crystal  symmetry  theory  remark  ΔHf [eV atom⁻¹]  experiment
rock-salt lanthanum monosulphide  -  GGA-PBE  -  -2.17  formation enthalpy -456 kJ/mol (298 K)
half-Heusler TiNiGe  F-43m  rSCAN  -  -0.75  -
Cu3Au-type Pt3Sn  -  SCAN  -  -0.38  formation enthalpy -0.52 eV per atom (give or take 0.022, at 298 K, by direct calorimetry)
VMoN2  Imm2, No. 44  GGA-PBEsol  -  -0.98  -
Ti4Mo2CN  P-3m1  SevenNet-0 (machine-learned potential)  doubtful: it relaxed to a cell whose proportions differ from the given one's by over 8%  -0.79  -
In2GaP2As  I-4m2, No. 119  PET-OMat-S (machine-learned potential)  -  -0.26  -
B2 cobalt monoaluminide  -  r2SCAN meta-GGA  -  -0.55  formation enthalpy -26 kcal/mol (298 K)
VNbCN  Pmm2  GGA-PBEsol  -  -0.73  -
cadmium(II) telluride (CdTe)  P63/mmc, No. 194  GGA-PBEsol  -  -0.22  CdTe (F-43m): formation enthalpy -92.47 kJ/mol
Mo3Ni  Pm-3m  SCAN  -  0.15  -
Ta2NbCN2  P3m1, No. 156  r2SCAN meta-GGA  -  -1.01  -
Ca2PI  R-3m, No. 166  PET-OMat-S+D3(BJ) (machine-learned potential)  -  -1.58  -
BaPbW2O8  I-4, No. 82  DFT-LDA  -  -2.59  -
InAl2AsSb2  I-4m2, No. 119  TPSS  doubtful: it includes the strain energy of another functional's geometry  -0.17  -
calcite lutetium orthoborate  R-3c, No. 167  r2SCAN meta-GGA  -  -3.35  -
SnGe4C  I-4m2, No. 119  r2SCAN meta-GGA  -  0.51  -